Calculated properties

According to DFT (r2SCAN), orthorhombic platinum silicide ((010)-plane biaxial strain: -0.75%) has an a-axis lattice constant of 5.569 angstrom, a lattice parameter b of 3.643 angstrom, a c of 5.914 angstrom, a D_calc of 12.35 g/cm³, an average nearest-neighbour interatomic distance of 2.413 angstrom and a shortest Pt–neighbor distance in the first coordination shell of 2.413 angstrom. Experiment gives PtSi (Pnma) a = 5.61, b = 3.6, c = 5.95 Å (powder, X-ray diffraction, on the paper's own axes). Experiment gives unstrained PtSi (Pnma) a density of 12.4 g/cm³ (300 K).

According to DFT-PBE, Ru4SiPd (P-6m2) (lattice parameters set to Ru4SiGe values) has an average nearest-neighbour interatomic distance of 2.510 angstrom and a ⟨d⟩ from the Pd site to its 11 NNs of 2.670 angstrom.

At the LDA+U level, NaTaN2 (R-3m) shows an electron band mass of 0.34 m_0.

According to PET-OMAD-S (machine-learned potential), ZrSiC2 (R3m) has an atomic volume of 13.2 Å³/atom.

At the DFT-PBEsol level, a nanosheet of TaMoS4 (in-plane strain: -1.6%, biaxial) shows a density of electronic states g(E) within roughly 0.2 eV on either side of the Fermi level of 0.493 states/eV per atom, a strain energy of 8.364 meV/atom and a mean in-plane stress (σxx + σyy)/2 (negative in compression) of -2.670 N/m.

According to PET-OMAD-S (machine-learned potential), ordered CdSe0.25Te0.75 (P3m1) has an atomic volume of 32.7 Å³/atom.

At the DFT-PBEsol level, MgCd2ZnO4 (Amm2) (-3.6% biaxial strain in the (001) plane) shows a strain energy of 9.232 meV/atom and a mean biaxial stress (tension positive) of -2.901 GPa.

According to DFT-PBE, Sr2SbVO6 (Pm) (+2% uniaxial strain along [100], other dimensions held) (remark: doubtful: the k-mesh, or the interpolation on it, may be too coarse) has a magnetic moment of 0.07 μB per atom.

According to DFT-PBEsol, diamond-cubic Ge (Fd-3m) (remark: without LO-TO splitting) has a top zone-centre optical mode of 288 cm⁻¹. Experiment gives it a highest zone-centre phonon of 300.7 cm⁻¹ (diamond, single crystal, 298 K, Raman scattering).

At the DFT-PBEsol level, Ce3HfO8 (C2/m) shows a lowest zone-center optical phonon frequency (negative if imaginary) of 44.02 cm⁻¹.

According to DFT-PBE, GeSiCSn (Pmm2) has a distance from Ge to its farthest first-shell neighbor of 2.727 angstrom.

According to DFT-PBE, ordered Hf0.5Zr0.5O2 (P-4m2) (under biaxial strain of -2.25% in the (001) plane, other dimensions fixed) has an average nearest-neighbour interatomic distance of 2.052 angstrom, a shortest O–neighbor distance in the first coordination shell of 2.047 angstrom and a distance from O to its farthest first-shell neighbor of 2.058 angstrom.